Computed values

crystal & symmetry & case & theory & result & expt. \\
\hline
HfTiS$_4$ & P3m1, No. 156 & - & r2SCAN+D3(BJ) & elastic constant C13 9.65 GPa; elastic constant C33 40.36 GPa; elastic constant C44 7.77 GPa; Poisson's ratio (Hill average) 0.245 & - \\
CaH2O2 & - & sheet & HSE06@PBE & calculated smallest direct gap 5.368 eV & - \\
WSi$_2$ & Fm$\bar{3}$m, No. 225 & - & optB88-vdW & volume 17 Å³/atom & WSi2 (I4/mmm): volume = 13.48 Å³/atom (diffraction) \\
Zr$_2$TiN$_3$ & I4/mmm, No. 139 & - & revTPSS & density of states within about 0.2 eV of the Fermi level 0.375 states/eV per atom & - \\